First-principles data

- BeMgGe2P4 in I-4: PET-OMAD-S (machine-learned potential) bulk modulus B0 77 GPa
- IrRh₆In in P4/mmm, uniaxial strain ε = +3% along [001]: rev-vdW-DF2 average DOS within approximately ±0.2 eV of the Fermi level 0.938 states/eV per atom
- Cs₂TeCl₄Br₂ in I4/mmm: optB88-vdW lowest zone-center optical phonon frequency (negative if imaginary) 37.74 cm⁻¹
- Mn₂CoZnC in P4/mmm: LDA magnetization M 0.66 μB per atom
- antipolar orthorhombic ZrO₂, biaxial ε∥ = +1.6%, (001) plane: r2SCANh computed lowest direct bandgap 5.153 eV; vs experiment: unstrained ZrO2 (monoclinic, P21/c): smallest direct gap 5.3 eV (electron energy loss spectroscopy)
- MnFe₂Co₄Ni₂ in P3m1, in the MnFe₂Co₄Pd₂ lattice: rVV10 magnetization M 1.39 μB per atom
- CeZnIn in P6₃/mmc, biaxial ε∥ = +1.5%, (11-20) plane: PBEsol (remark: doubtful) average DOS within approximately ±0.2 eV of the Fermi level 2.372 states/eV per atom
- C₇H₆ClNO₂ in P-1: LDA computed lowest direct bandgap 3.442 eV
- BaAuSn in P6₃/mmc: r²SCAN (remark: doubtful: it includes the strain energy of another functional's geometry) enthalpy of formation -0.75 eV/atom
- Sr₃MnN₃ in P6₃/m, biaxial ε∥ = -1%, (0001) plane: PBEsol magnetization M 0.17 μB per atom
- Mg₂Nb₂O₇ in C2/m: r²SCAN hole effective mass mh* harmonically averaged over directions 1.514 mₑ
- Cd₃Be₂Se₄Te in R3m, uniaxial ε_[0001] = +3%, ε⊥ = 0: PET-OMat-S (machine-learned potential) energy difference ΔE with respect to the unstrained lattice 7.568 meV per atom, axial stress under uniaxial loading (tensile positive) 3.043 GPa
- FePt₆Au in I4/mmm: EAM (force field) θD^el 252.7 K
- HfSc₂Zn₃ in P4/mmm: r²SCAN theoretical density 7.079 g cm⁻³, mean nearest-neighbour (NN) spacing 2.864 Å, a-axis length 3.298 Å, c-axis length 10.02 Å, mean Sc-site bond distance (CN = 14) 3.063 Å
- Ru₂Al₃ in I4/mmm: LDA computed energy band gap 0.00 eV
- Pt4Ag3Sn in I4/mmm, +1.2% biaxial strain in the (110) plane: PBEsol 589 nm reflectivity 57.50 %, real refractive index (589 nm) 2.627, imaginary part of the refractive index at 589 nm 3.401, real refractive index (193 nm) 1.556, imaginary part of the refractive index at 193 nm 1.679
- HfW₄Si₃C₈ in P3m1: HSE06 (remark: doubtful: it includes the strain energy of another functional's geometry) enthalpy of formation 0.36 eV/atom
- TaOF₂ in P4/mmm: r²SCAN computed energy band gap 0.00 eV
- Ti4TaCrC4 in P3m1: LDA magnetization M 0.00 μB per atom
- SnHg₃S₄ in P-43m: BLYP hole effective mass mh* harmonically averaged over directions 0.962 mₑ, Hill-averaged shear modulus GH 6.28 GPa, Hill Young's modulus EH 17.84 GPa, elastic stiffness coefficient c11 46.49 GPa, elastic stiffness coefficient c12 32.78 GPa
- Ca₆SSe₃Te₂ in C2/m: SevenNet-l3i5 (machine-learned potential) Hill-averaged shear modulus GH 23.25 GPa, Hill Young's modulus EH 59.23 GPa, Voigt-Reuss-Hill Poisson ratio ν_VRH 0.274, longitudinal sound speed in the polycrystalline material 4.447 km s⁻¹, polycrystalline transverse sound velocity 2.481 km s⁻¹, θD^el 270.8 K
- α-cristobalite SiO₂: non-SCC DFTB (tight binding) volume per atom 13.5 Å3/atom; vs experiment: volume 14.27 Å³/atom (296 K, diffraction)
- Ag2ScGaS4 in I-42m: r²SCAN Hill-averaged shear modulus GH 12.68 GPa, Hill Young's modulus EH 35.74 GPa, elastic stiffness coefficient c11 78.89 GPa, elastic stiffness coefficient c12 65.76 GPa, elastic stiffness coefficient c13 57.18 GPa
- NbTi₂SSe₅ in P3m1, biaxial ε∥ = +1%, (0001) plane: vdW-DF average DOS within approximately ±0.2 eV of the Fermi level 0.431 states/eV per atom